Calculated properties

Al4PAs3 (P-4m2), Ge substituting for P, 1 in 4 by r2SCAN+D3(BJ)-ATM → computed max. energy gap near EF 1.356 eV, computed energy gap between occupied and unoccupied states 0.000 eV
triclinic TiZr2HfS8 (No. 1) by HSE06+D3(BJ) → computed max. energy gap near EF 0.996 eV, computed energy gap between occupied and unoccupied states 0.996 eV
orthorhombic SnSSe (No. 24) by TASK → computed max. energy gap near EF 2.842 eV, computed energy gap between occupied and unoccupied states 2.842 eV [measured: SnSSe (alloy, P-3m1): band gap = 1.59 eV (nanostructure, diffuse reflectance)]
orthorhombic V2Mg3O8 (No. 64), point defect Au_V, 1/4 substitution by HISS (remark: doubtful: the moment doesn't fit the electron count, so bands are partly filled on this k-mesh) → computed max. energy gap near EF 1.723 eV, computed energy gap between occupied and unoccupied states 0.000 eV, total magnetization of the cell 1 Bohr magnetons, max. atomic spin moment ms 0.407 Bohr magnetons [measured: undoped V2Mg3O8 (Cmce): optical gap = 3.85 eV (fundamental absorption boundary, optical absorption)]